DFT results

MACE-MPA-0+D3(BJ) (machine-learned potential) run on SrBaTi2O6 (Pmm2) finished: E_form = -3.35 eV atom⁻¹
GGA-PBEsol run on VGa₃ (Pm3̄n), P = 10 GPa (remark: not the ground state; doubtful) finished: length of lattice vector a = 4.840 Å, ρ = 7.621 g/cm^3, mean nearest-neighbour distance = 2.491 Å, minimum distance from Ga to its nearest neighbors = 2.420 Å, largest Ga–ligand distance in the first coordination shell = 2.964 Å, volume change = -9.554 %
rSCAN run on cubic SrTiO₃, -1.5% uniaxial deformation along [111] finished: average electron effective mass = 0.61 m_e; vs experiment: SrTiO3 (Pm-3m): electron mass 1.5 mₑ (a cyclotron mass, at a low temperature, by quantum oscillations, on electron-doped single crystals)
GFN1-xTB (tight binding) run on ordered W₀.₇₅Mo₀.₂₅S₂ (Imm2), (010) in-plane biaxial strain of +2.25% finished: hole effective mass mh* harmonically averaged over directions = 0.751 m_e, elastic strain energy = 11.72 meV/atom, average in-plane normal stress (+ tensile, − compressive) = 4.688 GPa
GGA-PBE run on SnSb₂Se₂Te₂, nanosheet, +0.8% uniaxial strain along the shortest lattice vector finished: elastic strain energy = 0.253 meV/atom, uniaxial stress as force per unit width (positive for tension) = 0.616 N/m
PBE+D3(BJ) run on ordered IrSe₁.₅Te₀.₅ (P3m1) finished: V/N = 21.1 A^3/atom
MACE-MPA-0 (machine-learned potential) run on SmPd₂Ga₂ (I4/mmm), -0.8% uniaxial deformation along [100] finished: elastic strain energy = 0.163 meV/atom, stress along the uniaxial loading direction (positive for tension) = -0.331 GPa
PET-OMat-S (machine-learned potential) run on hexagonal-diamond Ge (P6₃/mmc), (101̄0) in-plane biaxial strain of +3.6% finished: V/N = 25.4 A^3/atom; vs experiment: unstrained Ge (Fd-3m): volume 22.64 Å³/atom (298 K, diffraction)
GGA-PBE run on RuCo₂NiSi₈ (R3m), (0001) in-plane biaxial strain of +0.75% (remark: doubtful) finished: elastic strain energy = 1.365 meV/atom
GGA-PBEsol run on In3Ga2P5 (R3m), +0.75% uniaxial strain along [11-20] finished: length of lattice vector a = 4.030 Å, cell parameter along the c axis = 49.51 Å, ρ = 4.546 g/cm^3, mean nearest-neighbour distance = 2.439 Å, minimum distance from P to its nearest neighbors = 2.351 Å, largest P–ligand distance in the first coordination shell = 2.546 Å
r2SCAN+rVV10 run on ordered In₀.₇₅Ga₀.₂₅As₀.₇₅Sb₀.₂₅ (Pm) (remark: doubtful: it includes the strain energy of another functional's geometry) finished: E_form = -0.29 eV atom⁻¹
HSE06@PBE run on ordered W₀.₅Mo₀.₅Te₂ (P6̄m2), -2.4% (0001) biaxial strain, out-of-plane dimension fixed finished: calculated smallest valence-to-conduction band gap at the same k-point = 1.541 eV
GGA-PBE run on Mg3Al2N4 (C2/c), +2% biaxial strain in the (100) plane finished: largest Al–ligand distance in the first coordination shell = 1.952 Å, perpendicular strain ε⊥ along the (100) normal = -2.201 %
rev-vdW-DF2 run on CrTaS4 (P-6m2) finished: length of lattice vector a = 3.192 Å, cell parameter along the c axis = 12.04 Å, ρ = 5.644 g/cm^3, mean nearest-neighbour distance = 2.390 Å, minimum distance from Cr to its nearest neighbors = 2.331 Å, largest Cr–ligand distance in the first coordination shell = 2.331 Å
GFN1-xTB (tight binding) run on ordered Sn₀.₂₅Ge₀.₇₅ (P3̄m1), (0001) in-plane biaxial strain of +0.8% finished: min. optical phonon freq. at Γ (imag. as negative) = 30.01 cm^-1
optB88-vdW run on GeSiCSn (P3m1), (0001) in-plane biaxial strain of -3% finished: V/N = 18.3 A^3/atom
SevenNet-l3i5 (machine-learned potential) run on Ag3Cu3Sn2 (Pmm2), +3% shear strain between [010] and [001] finished: elastic strain energy = 0.646 meV/atom, shear stress = 0.408 GPa
GGA-PBEsol run on HfTaSn₂S₈, nanosheet, in-plane strain: +1.5%, biaxial finished: average DOS within approximately ±0.2 eV of the Fermi level = 0.147 states/eV per atom, elastic strain energy = 4.361 meV/atom, mean normal membrane stress (tension positive) = 1.259 N/m
GGA-PBEsol run on MgAl₂ZrO₆ (Imm2) finished: length of lattice vector a = 5.133 Å, lattice parameter b = 7.446 Å, cell parameter along the c axis = 4.974 Å, ρ = 4.638 g/cm^3, mean nearest-neighbour distance = 1.909 Å
GGA-PBE run on ordered NiGe₀.₆₂₅Si₀.₃₇₅ (Pm) finished: length of lattice vector a = 5.345 Å, lattice parameter b = 3.419 Å, cell parameter along the c axis = 11.52 Å, ρ = 7.233 g/cm^3, mean nearest-neighbour distance = 2.328 Å, angle β between the conventional lattice vectors a and c = 90.00 °
r2SCAN meta-GGA run on Sr3HfTi2O9 (P4/mmm) finished: average electron effective mass = 0.69 m_e
GGA-PBEsol run on ordered YTa₀.₅Nb₀.₅O₄ (C2) finished: bulk modulus = 160 GPa
PBE+D3(BJ) run on WVS₃Se (P3m1), (0001) in-plane biaxial strain of +1.6% finished: perpendicular strain ε⊥ along the (0001) normal = -0.557 %
PBEsol+D3(BJ) run on ordered W₀.₅Mo₀.₅Se₂ (P6̄m2) finished: E_form = -0.65 eV atom⁻¹
GGA-PBE run on ordered Ga₀.₅Al₀.₅P (R3m) finished: V/N = 20.9 A^3/atom
GGA-PBEsol run on ordered InP₀.₂₅Sb₀.₇₅ (Pmm2) finished: E_form = -0.09 eV atom⁻¹
PET-MAD-S 1.6 (machine-learned potential) run on Li3Ag2F5 (Immm), +0.8% biaxial strain in the (001) plane finished: V/N = 10.7 A^3/atom
r2SCAN meta-GGA run on Mn₂Ir₄HgGe (R3̄m), (0001) in-plane biaxial strain of -3% finished: V/N = 14.3 A^3/atom
GGA-PBEsol run on Ni₂Si (P6̄2m), P = 5 GPa finished: average DOS within approximately ±0.2 eV of the Fermi level = 0.388 states/eV per atom
RPBE run on Li6NbAsO8 (P2), +1% uniaxial strain along [010] (remark: doubtful) finished: hole effective mass mh* harmonically averaged over directions = 1.931 m_e
optB88-vdW+U run on ZrCuSiAs-type LaMnAsO (P4/nmm), P = 4 GPa finished: total magnetic moment per atom = 0.00 Bohr magnetons per atom
GGA-PBE run on tetragonal CaTiO3 (I4/mcm) finished: E_form = -3.14 eV atom⁻¹; vs experiment: CaTiO3 (perovskite, orthorhombic, Pnma): formation enthalpy -1661 kJ/mol (298 K)